Simulation summary

CsCl-type cesium auride in Pm-3m by HSE06, corrected for spin-orbit coupling -> theoretical least direct gap 1.69 eV
beta-RuP4 in P-1, on the r2SCAN structure by TASK -> theoretical least direct gap 1.64 eV [observed: band gap 0.64 eV (h, triclinic, powder, 400 to 550 K, thermal gap, twice the resistivity activation energy, resistivity vs temperature)]
rock-salt LiBr in Fm-3m, on the r2SCAN structure by HSE06 -> theoretical least direct gap 6.21 eV [observed: optical gap 7.2 eV (lowest absorption peak)]
phenakite-type lithium molybdate by PBE+D3 -> theoretical least direct gap 4.41 eV
α-rhodium(III) oxide, using the r²SCAN-relaxed structure by CAM-B3LYP -> theoretical least direct gap 6.10 eV [observed: Rh2O3 (III, Pbca): band gap 1.2 eV]
LBO (lithium triborate), using the r²SCAN-relaxed structure by LC-ωPBE -> theoretical least direct gap 14.09 eV [observed: optical gap 8.0 eV (single crystal, absorption edge at 155 nm)]
hexagonal perovskite Ba3MgSb2O9 by r2SCAN0 -> theoretical least direct gap 6.37 eV
Ba2YInTe5 in Cmc21 by LDA -> theoretical least direct gap 0.59 eV [observed: band gap 1.36 eV (powder, diffuse reflectance)]